How well do first-principles methods describe C4H6MnO5 (Pna21)?

### Volume
| source | value | notes |
|---|---|---|
| r2SCAN+U+rVV10 | 9.8 Å³/atom | calculated |
| experiment | 9.87 Å³/atom | 293 K, diffraction |